Computed values

With r2SCAN, we obtain for Al2 O5 Zn2 [P2$_{1}$] a theoretical energy gap of 2.02 eV.
Calculations on Fe6 Mn4 O15 [C2/c] with r2SCAN+U yield a theoretical energy gap of 1.02 eV.
With HSE06, we obtain for C1 Mg1 N2 [C2/m] a theoretical energy gap of 4.72 eV.
Calculations on Sb4 Sr3 Y2 [P$\bar{3}$m1] with r2SCAN yield a theoretical energy gap of 0.00 eV.
With HSE06, we obtain for Mg1 Si8 Sr3 [P$\bar{3}$m1] a theoretical energy gap of 0.75 eV.
Calculations on Fe1 Ni1 Sb1 [F$\bar{4}$3m] with r2SCAN yield a theoretical energy gap of 0.00 eV.
With r2SCAN, we obtain for Sr5GeAs2 [Pnma] a theoretical energy gap of 0.61 eV.
Calculations on B2 Fe7 Ho3 Mn6 [P6/mmm] with r2SCAN (remark: 4f levels left out) yield a theoretical energy gap of 0.00 eV.
With r2SCAN, we obtain for Al1 Au1 O6 W1 [Pc] a theoretical energy gap of 1.13 eV.
Calculations on Au2 Cs2 Sn1 [I$\bar{4}$2d] with HSE06 yield a theoretical energy gap of 0.87 eV.
Calculations on AlPO4 [Cmmm] with r2SCAN yield a theoretical energy gap of 4.07 eV. Measurements on AlPO4 (phase not stated) find an optical gap of 8.1 eV.
Calculations on MgTcO3 [R3c] with HSE06 yield a theoretical energy gap of 2.82 eV.
With HSE06, we obtain for C2 I1 Li3 [R3m] a theoretical energy gap of 3.52 eV.
With HSE06, we obtain for As1 I1 Sr2 [R$\bar{3}$m] a theoretical energy gap of 2.18 eV.
With HSE06, we obtain for F12 Mg1 Si2 Sr1 [P$\bar{3}$] a theoretical energy gap of 10.16 eV.
Calculations on AgFeS2 [Pna21] with r2SCAN yield a theoretical energy gap of 0.76 eV. Measurements on AgFeS2 (I-42d) find a band gap of 0.88 eV (nanostructure, optical measurements on nanowire ensembles).
Calculations on MnIrAl [P4/mmm] with r2SCAN yield a theoretical energy gap of 0.00 eV.
With r2SCAN+rVV10, we obtain for As1 O4 W1 [P1] a theoretical energy gap of 0.45 eV.
Calculations on In1 Rh1 Ru1 Sb4 [Pc] with r2SCAN+rVV10 yield a theoretical energy gap of 0.00 eV.
Calculations on Al1 Ge2 Mn1 [Cmcm] with r2SCAN yield a theoretical energy gap of 0.00 eV.
Calculations on B1 H3 Hg1 Te1 [I$\bar{4}$] with HSE06 yield a theoretical energy gap of 2.84 eV.
Calculations on Fe1 O4 Os1 [P2/c] with r2SCAN+U (remark: without spin-orbit coupling) yield a theoretical energy gap of 0.00 eV.
Calculations on Fr5 In1 Te4 [C2] with HSE06 yield a theoretical energy gap of 2.04 eV.
Calculations on Ba2 Ni1 O6 Th1 [Fm$\bar{3}$m] with HSE06 yield a theoretical energy gap of 2.64 eV.